DFT results

1. tantalum arsenide (TaAs) (space group No. 187), -3% (0001) biaxial strain: rSCAN volume per atom 16.7 Å³ per atom
2. TaNbMo (space group No. 156), in the unit cell of TaWMo: DFT-PBE theoretical electronic band gap 0.00 eV
3. Zn5S3Se2 (space group No. 8): r2SCAN+rVV10 (remark: doubtful: it includes the strain energy of another functional's geometry) formation energy -0.94 eV atom⁻¹
4. CdZnSSe (space group No. 156), +2.4% strain applied along the [0001] axis: Stillinger-Weber (force field) strain energy E_s 4.350 meV atom⁻¹, longitudinal stress in uniaxial tension (+) or compression (−) 2.485 GPa
5. RePtNiGa (space group No. 216): DFT (r2SCAN) (remark: not the ground state) theoretical electronic band gap 0.00 eV
6. GeYInSe4 (space group No. 119): LAK (remark: doubtful) electronic density of states near the Fermi level (within about 0.2 eV) 0.137 states/eV per atom
7. CrI2 (space group P21), -3% uniaxial strain along [100]: TPSS maximum local spin moment 3.668 Bohr magnetons [measured: unstrained CrI2 (Cmc21): ordered moment = 2.95 μB (for Cr, 8 K, time-of-flight neutron powder diffraction)]
8. Ca3Mg3N4 (space group No. 10): PET-OMat-S (machine-learned potential) formation energy -0.72 eV atom⁻¹
9. CrTi4NbN6 (space group No. 164), -1% strain applied along the [0001] axis: DFT-PBEsol volume per atom 9.3 Å³ per atom
10. BiVO4 (space group P-4m2): DFT-PBEsol (remark: doubtful: it includes the strain energy of another functional's geometry) formation energy -1.48 eV atom⁻¹
11. Ga4Br7 (space group R-3m), +1.5% biaxial strain in the (0001) plane: DFT (r2SCAN) direction-averaged hole mass m_h (harmonic mean) 2.811 mₑ, strain energy E_s 1.135 meV atom⁻¹, average in-plane stress (tensile positive) 0.473 GPa
12. CuCo4AlSe8 (space group F-43m), -0.5% uniaxial strain along [111]: DFT-PBE a-axis length 10.13 Å, ρ_calc 6.122 g/cm3, avg. NN distance r_NN 2.393 Å, distance from cobalt to the closest atom in its first coordination shell 2.362 Å, longest Co bond length in the first coordination shell 2.436 Å, average Poisson strain 0.134 %
13. MnSe (space group Cmcm): DFT-PBEsol ρ_calc 6.135 g/cm3, avg. NN distance r_NN 2.602 Å, a-axis length 3.670 Å, length of lattice vector b 6.623 Å, lattice parameter c 5.965 Å, ⟨d⟩ from the Mn site to its 6 NNs 2.628 Å [measured: MnSe (Fm-3m): density = 5.59 g/cm³]
14. ScNbSn4 (space group No. 22), +2% (010) biaxial strain: PET-OMat-S (machine-learned potential) strain energy E_s 10.04 meV atom⁻¹, average in-plane stress (tensile positive) 3.427 GPa
15. NiCu2 (space group No. 225): DFT-PBE formation energy 0.43 eV atom⁻¹
16. GeSiO4 (space group C2), +0.8% biaxial strain in the (001) plane: DFT-PBEsol (remark: doubtful) direction-averaged hole mass m_h (harmonic mean) 3.485 mₑ
17. Sc2ZnSnO6 (space group No. 187): MACE-MPA-0+D3(BJ) (machine-learned potential) second-order elastic constant C44 61.44 GPa
18. B1 magnesium sulfide: DFT (r2SCAN) m_e* 0.35 mₑ
19. TaNb3C4 (space group No. 47): MACE-MPA-0 (machine-learned potential) Hill shear modulus 188.0 GPa, modulus of elasticity (Hill average) 477.3 GPa, Poisson's ratio (Hill) 0.270, polycrystalline P-wave velocity 8.019 km/s, isotropic aggregate V_S 4.504 km/s, θ_D from the mean sound velocity 663.5 K
20. HfCrN2 (space group No. 44): PET-OMat-S (machine-learned potential) (remark: without LO-TO splitting) highest phonon wavenumber at q = 0 (without LO–TO splitting) 647 cm⁻¹
21. V3Mn3Sn2 (space group No. 6), external pressure of 7.5 GPa: DFT (LDA) (remark: doubtful) electronic density of states near the Fermi level (within about 0.2 eV) 0.800 states/eV per atom, spin polarization near E_F 4.39 %, maximum local spin moment 1.723 Bohr magnetons
22. InGaAlP3 (space group P3m1), +2% biaxial strain in the (0001) plane: TASK direction-averaged hole mass m_h (harmonic mean) 0.291 mₑ
23. Ca2ZnN2 (space group No. 139), -2.4% strain applied along the [110] axis: PET-MAD-S 1.6 (machine-learned potential) volume per atom 15.7 Å³ per atom [measured: unstrained Ca2ZnN2 (I4/mmm): volume = 16.26 Å³/atom (diffraction)]
24. Cu2ScAlO4 (space group C2/m): DFT-PBEsol m_e* 0.66 mₑ
25. BaCaSn2O6 (space group No. 6): rigid-ion Morse (force field) (remark: doubtful; without LO-TO splitting) highest phonon wavenumber at q = 0 (without LO–TO splitting) 798 cm⁻¹
26. Mg3Ir (space group No. 194), +3% (0001) biaxial strain: PET-OMat-S (machine-learned potential) volume per atom 19.6 Å³ per atom [measured: unstrained Mg3Ir (P63/mmc): volume = 18.43 Å³/atom (diffraction)]
27. PbSrZr2O6 (space group No. 123), external pressure of 3 GPa: DFT-PBE volume per atom 14.3 Å³ per atom
28. Al2SeS, two-dimensional crystal: DFT (r2SCAN) IP 6.19 eV
29. KSrFe4As4 (space group No. 12): DFT-PBE volume per atom 19.1 Å³ per atom
30. gallium phosphide (GaP) (space group No. 186), in the unit cell of InP: DFT (LDA) (remark: doubtful: the gap is so narrow that the bands may be crossed or inverted) theoretical smallest direct gap 0.018 eV [measured: unstrained GaP (phase not stated): smallest direct gap = 2.77 eV (4 K)]
31. AlSc6InN8 (space group No. 12): WC m_e* 0.28 mₑ
32. Hf4SO7 (space group No. 1), -1% strain applied along the [010] axis: HSE06@PBE theoretical electronic band gap 4.77 eV